{"compound": "ordered W0.5Mo0.5S2", "space_group": "P-6m2", "system": "+3% biaxial strain in (0001), no Poisson relaxation", "method": "PBE+D3(BJ)", "lowest optical phonon frequency at Γ (imaginary shown as negative) [1/cm]": 27.56}
{"compound": "Hf3Co3GeSi2", "space_group": "P-62m", "method": "GGA-PBE", "theoretical density [g/cm³]": 10.53, "average nearest-neighbor distance [Å]": 2.515, "unit-cell parameter a [Å]": 6.296, "unit-cell parameter c [Å]": 3.865, "mean bond length between the Hf site and its 7 nearest neighbours [Å]": 2.723}
{"compound": "TiO2", "space_group": "Fd-3m", "method": "HSEsol", "theoretical direct band gap [eV]": 4.715, "expt.": "TiO2 (anatase, I41/amd): smallest direct gap = 3.98 eV (experiment quoted from earlier work)"}
{"compound": "Ba2TiSnO6", "space_group": "P4/mmm", "system": "+2% strain along [001], no Poisson relaxation", "method": "r²SCAN", "remark": "doubtful", "hole effective mass mh* harmonically averaged over directions [m_0]": 1.178}
{"compound": "ordered WSe1.5Te0.5", "system": "free-standing 2D crystal, uniaxial strain of +2.25% in the sheet plane, transverse to the shortest primitive vector, no Poisson relaxation", "method": "PBE0@PBE", "remark": "doubtful", "CBM depth below vacuum [eV]": 3.37}
{"compound": "Si", "space_group": "I4/mmm", "system": "initial space group: Immm", "method": "GGA-PBE", "mean atomic volume [Å3/atom]": 14.6, "expt.": "Si (Fd-3m): volume = 20.02 Å³/atom (298 K, diffraction)"}
{"compound": "FeNbO2F2", "space_group": "Imma", "method": "PBE+U", "magnetization M [Bohr magnetons per atom]": 0.60}
{"compound": "WVO4", "space_group": "P-42_1m", "method": "MACE-MPA-0 (machine-learned potential)", "remark": "doubtful: it relaxed to a cell whose proportions differ from the given one's by over 8%; without LO-TO splitting", "top zone-centre optical mode [1/cm]": 710}
{"compound": "LiPdGa2", "space_group": "Fm-3m", "method": "r²SCAN", "ΔEf [eV/atom]": -0.53}
{"compound": "Li2TaVN4", "space_group": "C2/m", "system": "in the unit cell of Li2TaNbN4", "method": "LDA", "average nearest-neighbor distance [Å]": 2.050, "mean bond length between the V site and its 6 nearest neighbours [Å]": 2.019}
{"compound": "Zn2InCrO5", "space_group": "P6_3/mmc", "method": "PBE+U", "mean atomic volume [Å3/atom]": 12.4}
{"compound": "CdSe", "space_group": "P63mc", "system": "on the lattice of CdS", "method": "GGA-PBE", "theoretical energy band gap [eV]": 0.81, "expt.": "unstrained CdSe (P63mc): band gap = 1.8 eV (295 K)"}
{"compound": "HfNi3Si3Ge", "space_group": "Pm", "method": "GGA-PBE", "theoretical density [g/cm³]": 7.663, "average nearest-neighbor distance [Å]": 2.403, "unit-cell parameter a [Å]": 4.814, "b [Å]": 3.786, "unit-cell parameter c [Å]": 6.134, "conventional unit cell angle β [°]": 97.46}
{"compound": "tetragonal zircon BiVO4", "system": "-1.2% uniaxial strain parallel to [110]", "method": "GLLB-SC", "hole effective mass mh* harmonically averaged over directions [m_0]": 0.884}
{"compound": "pyrite-type RuS2", "system": "+1.5% (001) biaxial strain", "method": "r²SCAN", "mean atomic volume [Å3/atom]": 15.3, "expt.": "unstrained RuS2 (Pa-3): volume = 14.72 Å³/atom (diffraction)"}
{"compound": "TiGeO4", "space_group": "Pmmm", "system": "+2% strain along [100], no Poisson relaxation", "method": "PW91", "hole effective mass mh* harmonically averaged over directions [m_0]": 1.743}
{"compound": "BaSr2Zr3O9", "space_group": "P4/mmm", "method": "SevenNet-0 (machine-learned potential)", "ΔEf [eV/atom]": -3.24}
{"compound": "Ba2TiTaO6", "space_group": "P4/mmm", "system": "-3% biaxial strain in the (001) plane", "method": "WC", "mean density of states in a window of roughly ±0.2 eV centred on EF [states/eV per atom]": 0.204}
{"compound": "MnFe2", "space_group": "C2/m", "method": "GGA-PBEsol", "ΔEf [eV/atom]": -0.01}
{"compound": "HgZnS2", "space_group": "P3m1", "system": "+2% uniaxial strain along [11-20], other dimensions held", "method": "GGA-PBE", "strain-induced change in total energy [meV per atom]": 2.048, "σ_uniaxial (tensile > 0) [GPa]": 1.542}
{"compound": "face-centered cubic Ni", "method": "r²SCAN", "magnetization M [Bohr magnetons per atom]": 0.75, "expt.": "saturation moment per atom = 0.606 μB (at absolute zero)"}
{"compound": "BiP4TaO10", "space_group": "Pc", "method": "r²SCAN", "theoretical energy band gap [eV]": 1.66}
{"compound": "ZrSiO4", "space_group": "Cmc2_1", "method": "GGA-PBEsol", "theoretical density [g/cm³]": 2.167, "average nearest-neighbor distance [Å]": 1.682, "unit-cell parameter a [Å]": 5.840, "b [Å]": 10.12, "unit-cell parameter c [Å]": 9.511, "mean bond length between the Zr site and its 4 nearest neighbours [Å]": 1.944, "expt.": "ZrSiO4 (phase not stated): density = 4.6 g/cm³ (293 K)"}
{"compound": "YBi2", "space_group": "Cmcm", "method": "r²SCAN", "mean atomic volume [Å3/atom]": 29.8}